DFT results

compound	symmetry	case	experiment	functional	remark	result
hafnium niobium platinum germanide HfNbPt₂Ge₂	Pmn2₁, No. 31	-	-	LDA	-	DOS near EF (about ±0.4 eV) 0.487 states/eV per atom
MnNi5	Amm2	-	-	HSE06	-	DOS near EF (about ±0.4 eV) 0.301 states/eV per atom; spin polarization P close to the Fermi level -31.06 %; largest single-site spin moment (m_max) 3.897 μB
intermetallic HfTiAg₂	Pmm2, No. 25	3 + 3 superlattice	-	r2SCAN-L	-	DOS near EF (about ±0.4 eV) 0.589 states/eV per atom
ω-Mo	-	-	-	PBEsol	-	DOS near EF (about ±0.4 eV) 1.154 states/eV per atom
HfTiCo2Pd2In2	P4mm	1 + 1 superlattice	-	PBEsol	-	DOS near EF (about ±0.4 eV) 0.656 states/eV per atom; spin polarization P close to the Fermi level 9.15 %; largest single-site spin moment (m_max) 0.633 μB
AlB2-type TaB₂	P6/mmm, No. 191	-	shear modulus = 228 GPa (powder), Young's modulus = 551 GPa	HSE06	-	DOS near EF (about ±0.4 eV) 0.291 states/eV per atom; shear modulus (VRH average) 216.5 GPa; polycrystalline Young's modulus (Hill) 531.2 GPa; elastic tensor component C11 647.1 GPa; elastic tensor component C12 149.0 GPa; elastic tensor component C13 211.0 GPa
intermetallic GdYIn₂Al₄	P4/mmm, No. 123	2 + 2 superlattice	-	PBEsol	-	DOS near EF (about ±0.4 eV) 0.414 states/eV per atom; spin polarization P close to the Fermi level -13.95 %; largest single-site spin moment (m_max) 7.011 μB
intermetallic Mg₂TaPd₃	P4/mmm, No. 123	-	-	WC	-	DOS near EF (about ±0.4 eV) 0.457 states/eV per atom
molybdenum tungsten boride MoWB	P4/mbm, No. 127	1 + 1 superlattice	-	r2SCAN+SOC	-	DOS near EF (about ±0.4 eV) 0.540 states/eV per atom
Th₂CuAgAsPO₂	Pmm2, No. 25	1 + 1 superlattice	-	OFR2	-	DOS near EF (about ±0.4 eV) 0.039 states/eV per atom
tantalum titanium germanide Ta₃Ti₃Ge₂	R32, No. 155	1 + 1 superlattice	-	r²SCAN	-	DOS near EF (about ±0.4 eV) 1.151 states/eV per atom
hcp Y	-	-	-	LDA	-	DOS near EF (about ±0.4 eV) 1.740 states/eV per atom
epsilon-Cu3Sn	Pmmn	-	-	AM05	-	DOS near EF (about ±0.4 eV) 0.266 states/eV per atom
palladium platinum nickel germanide PdPtNi₂Ge₂	P4mm, No. 99	1 + 1 superlattice	-	HSE06	-	DOS near EF (about ±0.4 eV) 0.140 states/eV per atom
intermetallic LaScW₂Fe₂	Pmna, No. 53	2 + 2 superlattice	-	r²SCAN	doubtful: it relaxed to a cell whose proportions differ from the given one's by over 8%	DOS near EF (about ±0.4 eV) 1.036 states/eV per atom; spin polarization P close to the Fermi level -0.93 %; largest single-site spin moment (m_max) 2.582 μB
inverse Heusler Fe₂CoGa	-	-	-	r²SCAN	-	DOS near EF (about ±0.4 eV) 0.768 states/eV per atom; spin polarization P close to the Fermi level -54.90 %; largest single-site spin moment (m_max) 2.737 μB